Computed values

formula; space group; system; method; result; measured
tetragonal SnZnO2; P4/nmm, No. 129; -; r²SCAN; calculated electronic band gap 1.52 eV; -
monoclinic TiVO4; P2_1/c, No. 14; -2.4% [100] uniaxial strain; GGA-PBE; total magnetic moment per atom 0.17 μB/atom; -
orthorhombic ordered Ba0.5Sr0.5ZrO3; Amm2, No. 38; +2.4% strain along the [001] axis, no transverse cell relaxation; GGA-PBEsol; "E(ε) − E(0) 6.023 meV per atom; applied uniaxial stress (σ > 0 for tension) 5.414 GPa"; -
tetragonal La2FeScO6; P4/mmm, No. 123; at 3 GPa; GGA-PBEsol; "DOS within ~0.2 eV of E_F 0.382 states/eV per atom; spin polarisation near the Fermi level -78.17 %"; -
orthorhombic Fe3Ni4Hg; Pmmm, No. 47; -; GGA-PBE; "DOS within ~0.2 eV of E_F 0.814 states/eV per atom; spin polarisation near the Fermi level -56.58 %; max. atomic spin moment m_s 2.805 μ_B"; -
tetragonal La2NiAlO6; P4/mmm, No. 123; -; GGA-PBEsol; total magnetic moment per atom 0.02 μB/atom; -
Lu3PbS4; Pm-3m; on the lattice of Lu3ScS4; DFT-LDA; DOS within ~0.2 eV of E_F 0.376 states/eV per atom; -
Hf2Ta3NbC6; Pm; -; DFT-LDA; DOS within ~0.4 eV of E_F 0.287 states/eV per atom; -
monoclinic ordered In0.5Ga0.25Al0.25P; Cm, No. 8; -; r²SCAN; "shortest bond length from Ga to its first coordination sphere 2.373 Å; first-shell Ga bond distance (max.) 2.395 Å"; -
alpha′-Ag3In; -; at 15 GPa; GGA-PBEsol; V/N 15.9 Å^3/atom; Ag3In (Pm-3m) at ambient pressure: volume = 17.79 Å³/atom (diffraction)
monoclinic La2LuAlO6; C2/m, No. 12; -3.6% strain along the [010] axis, no transverse cell relaxation; PET-OMat-S (machine-learned potential); "E(ε) − E(0) 14.84 meV per atom; applied uniaxial stress (σ > 0 for tension) -10.65 GPa"; -
orthorhombic AgLiTa2S6; Cmmm, No. 65; at 6 GPa; revTPSS; DOS within ~0.2 eV of E_F 0.188 states/eV per atom; -